DFT results

1. B2 strontium monotelluride, pressure: 2 GPa: hybrid DFT (HSE06) calculated band gap 1.0 eV [expt.: SrTe (Fm-3m) at ambient pressure: smallest direct gap 3.6 eV (optical spectroscopy)]
2. MnFe5CoNi (Immm), +3% biaxial strain in the (001) plane, other dimensions held: DFT-PBEsol magnetic moment 2.1 μB/atom